First-principles data

PBE predicts that CsInS2 in I4/mcm has a volume per atom of 31.9 Å³ per atom.
r2SCAN+rVV10 predicts that Li3LuI6 in #5 has a volume per atom of 32.3 Å³ per atom.
r2SCAN predicts that CuNiGa4S8 in C2 has a volume per atom of 20.2 Å³ per atom.
r2SCAN+rVV10 predicts that PbO in P63/m has a volume per atom of 21.3 Å³ per atom. In the lab, PbO (P4/nmm) shows a volume of 19.65 Å³/atom (30 K, diffraction).